Calculated properties

PET-OMAD-S (machine-learned potential) run on rhombohedral CdSnGe2Te2 (R3m, rhombohedral), neutral Sn_Te (next to 3 Cd), 24-site supercell, all Δμ = 0 relative to the elemental phases (remark: doubtful: it includes the strain energy of another functional's geometry) finished: formation energy = 0.86 eV
PBEsol run on TaMoCN (P-6m2), (11-20) surface, 7.3 Å film finished: work function = 3.99 eV
PBE run on tetragonal ordered Sn0.5Si0.5O2 (I41/amd, tetragonal), neutral V_O, 36-site supercell, all Δμ = 0 relative to the elemental phases finished: formation energy = 4.45 eV
r2SCAN run on tetragonal Li2Mg (I4/mmm, tetragonal) (remark: doubtful: it includes the strain energy of another functional's geometry) finished: energy of mixing from Mg and Li in the P63/mmc structure = -31.00 meV/atom
r²SCAN+D3(BJ) run on In4TeSeS2 (Cm), sheet, 1 layer finished: computed smallest direct gap = 1.831 eV
MACE-MPA-0 (machine-learned potential) run on rhombohedral ordered Ba0.5Sr0.5TiO3 (R3m, rhombohedral), As_O (6-fold site), 1 out of 18 finished: substitution energy = 7.33 eV
PBEsol run on Li4NH (I41/a), (001) surface, 7.4 Å film finished: surface energy = 0.87 J/m2
PET-OMat-S+D3(BJ) (machine-learned potential) run on orthorhombic ordered In0.5Ga0.5As0.5Sb0.5 (Pmm2, orthorhombic), neutral As_i, 32-site supercell, all Δμ = 0 relative to the elemental phases finished: formation energy = 1.78 eV
r2SCAN run on c-Si (001), H-terminated 5.4 Å slab finished: computed band gap = 2.26 eV; vs observed: bulk Si (diamond cubic, Fd-3m): band gap = 1.1 eV
PBE+D3(BJ) run on trigonal ordered In0.5Al0.5N (P3m1, trigonal), neutral V_N (site 5 of 6), 36-atom supercell (remark: doubtful: the moment doesn't fit the electron count, so bands are partly filled on this k-mesh) finished: net spin moment of the cell = 0.836 μB, largest spin moment on one atom = 0.038 μB
SevenNet-0 (machine-learned potential) run on cubic CoNi3Al4 (Im-3m, cubic), neutral V_Al, 32-site supercell, all Δμ = 0 relative to the elemental phases finished: formation energy = 2.04 eV
PBEsol run on tetragonal ordered Sc0.5Al0.5N (P4/mmm, tetragonal), neutral N_i, 32-atom supercell finished: largest shift of a host atom = 0.655 Å
PBEsol run on tetragonal RuAl2 (110) (I4/mmm, tetragonal), 13.4 Å thin film (remark: doubtful: it includes the strain energy of another functional's geometry) finished: surface energy = 1.98 J/m2
PBEsol run on PdCd3 (Pm-3m), Pt substituting for Pd, 1 in 8 finished: density of states within about 0.4 eV of the Fermi level = 0.324 states/eV per atom
PET-OMat-S (machine-learned potential) run on hexagonal Hg (11-20) (P63/mmc, hexagonal), 11.4 Å thin film finished: surface energy = 0.06 J/m2
r2SCAN run on orthorhombic PtCu4 (001) (Immm, orthorhombic), 19.7 Å thin film finished: density of states within about 0.2 eV of the Fermi level = 0.371 states/eV per atom
PBEsol run on InPS4 (C2), under +0.75% of biaxial strain in the (100) plane finished: lattice constant a = 8.006 Å, lattice constant b = 9.020 Å, lattice constant c = 5.630 Å
rev-vdW-DF2 run on MoPI (P63mc), sheet, 4 layers finished: density of states within about 0.2 eV of the Fermi level = 0.376 states/eV per atom
PBEsol run on orthorhombic LiAl5O8 (Pmna, orthorhombic), neutral V_Al (site 3 of 3), 28-atom supercell finished: mean outward shift of the defect site's first shell of neighbours = 0.173 Å, largest shift of a host atom = 0.249 Å
LDA run on AgAl3 (P2/c), (001) surface, 12.1 Å film finished: computed band gap = 0.00 eV
LDA run on tetragonal CdCr2S4 (I41/amd, tetragonal), Al_Cd, 1 out of 4 (remark: doubtful: the moment doesn't fit the electron count, so bands are partly filled on this k-mesh) finished: net spin moment of the cell = 24.28 μB, largest spin moment on one atom = 3.271 μB
PBE+D3 run on β-Sn3N4 (P63/m), (0001) surface, 8.6 Å film finished: work function = 5.55 eV
PBE+D3(BJ) run on trigonal BiTeI (P3m1, trigonal), 2D sheet, 2L finished: computed band gap = 1.22 eV; vs observed: BiTeI (trigonal layered ambient-pressure phase, P3m1): band gap = 0.38 eV
SevenNet-l3i5 (machine-learned potential) run on TiNbRu4Al2 (R-3m), (10-10) surface, 6.2 Å film finished: surface energy = 2.38 J/m2